DFT results

trigonal Nb2W2Se5Te3 (space group P3m1) / PET-MAD-S 1.6 (machine-learned potential) (remark: doubtful: it includes the strain energy of another functional's geometry) / energy of formation -0.6 eV/atom
orthorhombic TbNi4Si (space group Cmmm), +1% biaxial strain parallel to (001) / PBE / net moment 1.0 μB/atom
SnGe2O6 (space group C222) / SevenNet-0 (machine-learned potential) / volume 19 Å³/atom
NaCl-type AgI / GW (G₀W₀@PBE) / theoretical smallest direct gap 3.562 eV; vs lab value: AgI (P63mc): band gap = 2.8 eV
rhombohedral Ru3Co2Ga5 (space group R-3m) / SevenNet-0 (machine-learned potential) (remark: without LO-TO splitting) / top optical phonon 226 cm-1
tetragonal ScTaO4 (space group I4_1/a), sheared by +2.25% between the [110] and [001] axes / PBE (remark: doubtful) / mean electron mass 2.07 m_e
monoclinic NiPtCd2Al8 (space group P2/m) / PBEsol / volume 18 Å³/atom
monoclinic ScGaInAlO6 (space group Cm), uniaxial strain ε = -0.8% along [010] / PBEsol / longest distance from Ga to its first shell of neighbours 1.855 Å / mean transverse strain 0.247 %
monoclinic HgCd3S3Te (space group Cm) / Stillinger-Weber (force field) / shear modulus (Hill average) 30.34 GPa / Young's modulus (Hill average) 77.23 GPa
Al2SeS (space group P-6m2), P-6m2 order with 33% unlike pairs / PBE+D3(BJ) / volume 23 Å³/atom
Nb (space group Im-3m) / WC / density of states within about 0.2 eV of the Fermi level 1.546 states/eV per atom / mean Fermi velocity 5.504 10⁵ m/s
trigonal GeSi3O8 (space group P3) / MACE-MPA-0 (machine-learned potential) / energy of formation -2.7 eV/atom
orthorhombic CsGeI2Br (space group Pmmm), uniaxial strain ε = -1% along [100] / GLLB-SC / mean electron mass 0.25 m_e
orthorhombic PdPtSi2 (space group Pmn2_1), +3% biaxial strain parallel to (001) / r²SCAN / density of states within about 0.2 eV of the Fermi level 0.225 states/eV per atom / energy relative to the unstrained cell 19.51 meV/atom / mean in-plane stress, positive in tension 6.872 GPa
tetragonal CoFePtNi9 (space group P4mm) / MACE-MPA-0 (machine-learned potential) / shear modulus (Hill average) 100.1 GPa / Young's modulus (Hill average) 260.2 GPa / elastic constant C11 301.1 GPa / elastic constant C12 173.5 GPa / elastic constant C13 172.5 GPa / elastic constant C33 310.5 GPa
TaC (space group R3m) / LDA / density of states within about 0.2 eV of the Fermi level 0.358 states/eV per atom / mean Fermi velocity 3.212 10⁵ m/s
AgAlTe2 (space group I-42d), +2.25% biaxial strain in the (001) plane, other dimensions held / PBE / mean distance to the nearest neighbour 2.736 Å / shortest distance from Te to its first shell of neighbours 2.693 Å / longest distance from Te to its first shell of neighbours 2.866 Å
orthorhombic SrPdGa3 (space group Cmcm), uniaxial strain ε = +1% along [100] / r²SCAN / volume 20 Å³/atom
BiSb (space group Fm-3m) / PBEsol (remark: doubtful) / density of states within about 0.2 eV of the Fermi level 0.239 states/eV per atom
MoSTe, sheet / PBEsol / lattice constant a 3.310 Å / mean distance to the nearest neighbour 2.505 Å / height between the outermost atoms 3.366 Å / shortest distance from Mo to its first shell of neighbours 2.412 Å / longest distance from Mo to its first shell of neighbours 2.691 Å
Janus SnSSe (space group P3m1) / PBE+D3(BJ) / volume 24 Å³/atom
orthorhombic WO2 (space group Cmc2_1), same cell size and shape as HfO2 / PBE / density of states within about 0.4 eV of the Fermi level 1.381 states/eV per atom
monoclinic Zr2N2O (space group Cc), same cell size and shape as Ti2N2O / revTPSS / theoretical smallest direct gap 2.226 eV
trigonal MgCdHgTe3 (space group P3m1) / r²SCAN / theoretical smallest direct gap 0.789 eV